First-principles data

r2SCAN+D3(BJ) gives Ga3PAsSb [No. 44] (remark: doubtful: it includes the strain energy of another functional's geometry) a heat of formation of -0.34 eV per atom. HSE06@PBE predicts that a 2D sheet of CdInAlS4 (2L, parallel orientation, S eclipsing S) (remark: doubtful) has a valence band maximum below the vacuum level of 5.73 eV. DFT (LDA) gives a 2D sheet of InGaSe2 (remark: doubtful) an electron affinity of 4.83 eV. DFT (PBE) predicts that a sheet of WTe2 (two layers, parallel, Te over Te) has a calculated minimum direct band gap of 1.111 eV. DFT (PBEsol) gives ZrTiGe2 [No. 51] a cell parameter a of 7.611 Å, a length of lattice vector b of 3.812 Å, a c-axis length of 4.720 Å, a density of 6.896 g/cc, a mean NN distance of 2.695 Å and an average bond length from Zr to its 12 closest atoms of 2.920 Å. DFT (PBEsol) predicts that Fe2PtPd [No. 47] has a cell parameter a of 2.677 Å, a length of lattice vector b of 3.707 Å, a c-axis length of 5.365 Å, a density of 12.88 g/cc, a mean NN distance of 2.648 Å and an average bond length from Pt to its 12 closest atoms of 2.657 Å. HSE03 gives anatase (titanium dioxide) a calculated energy gap of 3.41 eV. In experiments on it, the band gap is 3.4 eV. rev-vdW-DF2 gives a 2D sheet of PbBr2 (lead(II) bromide) a calculated minimum direct band gap of 3.152 eV. DFT (PBEsol) gives SnSi2Ge3 [Imm2] a cell parameter a of 4.046 Å, a length of lattice vector b of 12.14 Å, a c-axis length of 5.743 Å, a density of 4.624 g/cc, a mean NN distance of 2.436 Å and an average bond length from Sn to its 4 closest atoms of 2.617 Å. SCAN gives Hf4CN3 [No. 12] a calculated energy gap of 0.00 eV. LDA (VWN) predicts that CoPtNi [No. 44] (remark: doubtful: the average over energy may be far from the value at the Fermi level itself, and can even change the other way) has a density of electronic states g(E) within roughly 0.4 eV on either side of the Fermi level of 1.197 states/eV per atom. r2SCAN+rVV10 predicts that a 2D sheet of MoSTe (two monolayers in the same orientation, tellurium above sulfur) has an interlayer binding energy of the bilayer of 0.227 J/m². rVV10 predicts that NbWSSe3 [No. 25] has a heat of formation of -0.72 eV per atom. r2SCAN+rVV10 predicts that a 2D sheet of SbBiSeTe2 (bilayer, 180° twist, Te on top of Se) (remark: doubtful) has an electron affinity of 4.40 eV. hybrid DFT (HSE06) gives a 2D sheet of PtSSe (bilayer, 180° twist, Se on top of Se) (remark: doubtful) a valence band maximum below the vacuum level of 6.39 eV. DFT (PBE) gives TiW2VC2 [Pm] a volume per atom of 12.2 Å³/atom.